[RPA@r2SCAN] CaCu2In (space group Fm-3m): formation energy = -0.14 eV per atom
[LC-ωPBE] KTl2InF4 (space group Pm) (remark: doubtful: the run may have ended in a false, metastable or unconverged electronic or spin state): calculated smallest valence-to-conduction band gap at the same k-point = 9.177 eV
[PET-OMat-S (machine-learned potential)] MnMo4 (space group R-3m) (remark: not the ground state; without LO-TO splitting): highest optical phonon frequency at Γ = 228 cm^-1
[HSE06] Mo2Ru (space group I4/mmm): formation energy = 0.22 eV per atom
[r²SCAN] Y2NS (space group P63/mmc), in the Sc2NS lattice: basal-plane resistivity due to electron-phonon scattering at 300 K = 12.55 μΩ·cm, ρph(300 K) along c = 53.65 μΩ·cm, λe-ph = 0.350, electronic mean free path at T = 300 K = 9.226 nm
[MACE-MPA-0 (machine-learned potential)] SrAlGaSe4 (space group Ama2): volume = 27.7 Å^3/atom
[r²SCAN] Tl2PBi (space group I-42d): D(E) averaged from about 0.2 eV below to about 0.2 eV above EF = 0.092 states/eV per atom
[PBEsol] L12 PtPd3, -3% (001) biaxial strain (remark: without LO-TO splitting): highest optical phonon frequency at Γ = 240 cm^-1
[PET-MAD-S 1.6 (machine-learned potential)] diindium trioxide (In2O3) (space group Pnnm): volume = 17.9 Å^3/atom; vs expt.: In2O3 (R-3c): volume = 12.61 Å³/atom (diffraction)
[RS-DDH] GaBrI2 (space group Cm): calculated E_gap = 3.60 eV
[SevenNet-0+D3(BJ) (machine-learned potential)] Na3GaP2O8 (space group C2/m): modulus of rigidity (Hill average) = 46.56 GPa, polycrystalline Young's modulus (Hill) = 119.0 GPa, ν (Hill average) = 0.278, polycrystalline longitudinal sound velocity = 6.573 km/s, aggregate shear-wave velocity VS = 3.647 km/s, Debye temperature from elastic constants = 541.6 K
[HSE06] CaAgCdSi2 (space group I-4m2): D(E) averaged from about 0.2 eV below to about 0.2 eV above EF = 0.151 states/eV per atom